Simulation summary

| Compound | Symmetry | System | Functional | Remark | Result | measured |
|---|---|---|---|---|---|---|
| CmO2 | Fm-3m | under biaxial strain of -1.5% in the (111) plane | HSE06 | - | largest spin moment on one atom 6.049 μB | - |
| LiLa2FeO6 | R-3 | -0.75% uniaxial deformation along [0001] | WC | not the ground state | largest spin moment on one atom 2.280 μB | - |
| FePO4 | C2 | - | r2SCAN | - | largest spin moment on one atom 4.047 μB | FePO4 (Pnma): ordered moment = 4.15 μB (for Fe, at 2 K, by neutron diffraction, on a powder) |
| La2CrAlO6 | P4/mmm | - | WC | not the ground state | largest spin moment on one atom 2.211 μB | - |
| FeF4 | I-42m | - | rVV10 | - | largest spin moment on one atom 2.922 μB | - |
| Sc3CoIn2 | P4/mmm | at 15 gigapascals | TASK | doubtful | largest spin moment on one atom 1.126 μB | - |
| MnPb4S2Te3 | I4mm | - | PBEsol | - | largest spin moment on one atom 4.285 μB | - |
| orthorhombic SrCuO2 | - | -2% uniaxial deformation along [010] | HSE06 | - | largest spin moment on one atom 0.712 μB; energy relative to the unstrained cell 2.274 meV/atom; uniaxial stress, positive in tension -2.630 GPa | - |
| GdAgOSe | P4/nmm | - | PBEsol | - | largest spin moment on one atom 6.770 μB | - |
| BaSrMnZn2As2O2 | I4mm | (001)-plane biaxial strain: +1%, cell clamped out of plane | BEEF-vdW | - | largest spin moment on one atom 4.263 μB | - |
| Cr4AgHgSe8 | F-43m | spins up-up-down-down | HISS | - | largest spin moment on one atom 2.929 μB; energy relative to the parallel start 70.61 meV per Cr atom | - |
| Ta2VO6 | P42/mnm | +3% biaxial strain in the (001) plane | WC | not the ground state | largest spin moment on one atom 1.981 μB | - |
| double perovskite La2NiPtO6 | - | FM state | r2SCAN | - | largest spin moment on one atom 1.599 μB | - |
| beta-CrPO4 | - | FM state | optB88-vdW | - | largest spin moment on one atom 2.761 μB | CrPO4 (β, CrVO4 type, Cmcm): ordered moment = 2.5 μB (for Cr, neutron diffraction) |
| Tm2O2Se | P-3m1 | - | HSEsol | - | largest spin moment on one atom 1.974 μB | - |
| Tl2LiMnH6 | P-3m1 | at 6 gigapascals | r2SCAN | - | largest spin moment on one atom 1.632 μB; orbital moment of the most magnetic element -0.017 μB | - |
| NaFeH3 | P63/mmc | 90° spin-spiral state | HSE06 | - | largest spin moment on one atom 0.001 μB | - |
| CsVCl3 | P63/mmc | (0001)-plane biaxial strain: +1.5%, cell clamped out of plane | PBEsol+U | doubtful | largest spin moment on one atom 2.679 μB | unstrained CsVCl3 (P63/mmc): ordered moment = 1.97 μB (for V, neutron diffraction) |
| Mg2CrTaN4 | P2/m | under uniaxial strain of +1.5% in the [100] direction, other dimensions fixed | HSE06 | - | largest spin moment on one atom 2.809 μB; energy relative to the unstrained cell 3.057 meV/atom; uniaxial stress, positive in tension 6.752 GPa | - |
| HfZrVSe6 | R3 | - | HSE06+D3(BJ) | - | largest spin moment on one atom 1.727 μB | - |
| CoNiF5 | C2/c | - | PBE+U | - | largest spin moment on one atom 3.230 μB | - |
| Sc4WMn5 | P4/mmm | AFM, alternating (110) planes | PBEsol | - | largest spin moment on one atom 2.338 μB; energy relative to the ferromagnetic start 75.33 meV per Mn atom; spin polarisation near the Fermi level -3.18 % | - |
| YCr2AlO6 | R3 | R3 order with 100% unlike pairs | TM | - | largest spin moment on one atom 2.797 μB | - |
| SrReF6 | R-3m | at the lattice parameters of BaReF6 | AM05 | - | largest spin moment on one atom 1.429 μB | - |
| wolframite-type NiMoO4 | P2/c | spins parallel | TASK | - | largest spin moment on one atom 1.637 μB | NiMoO4 (C2/m): ordered moment = 1.62 μB (for Ni, 1.5 K, neutron powder diffraction) |
| Ba2MnZnO2SeS | P3m1 | FM state | HSE06 | - | largest spin moment on one atom 4.458 μB | - |
| Mg4MnCd3S4Te4 | Cm | - | LAK | - | largest spin moment on one atom 4.424 μB | - |
| LiFeHfSnO6 | R3 | - | PBEsol+SOC | not the ground state | largest spin moment on one atom 3.989 μB; largest orbital moment on one atom, in size 0.017 μB | - |
| BaFePtO6 | P-31c | spins alternating (0001) planes | MN12-SX | - | largest spin moment on one atom 2.776 μB | - |
| CdMnOS | Pmmn | spins parallel | LDA | - | largest spin moment on one atom 3.019 μB | - |
| Cs2RbCuF6 | Fm-3m | - | PBEsol | - | largest spin moment on one atom 1.086 μB | - |
| MnAsS4 | C2/m | parallel spins | rev-vdW-DF2 | - | largest spin moment on one atom 2.342 μB; density of states within about 0.4 eV of the Fermi level 0.306 states/eV per atom; spin polarisation near the Fermi level -39.72 % | - |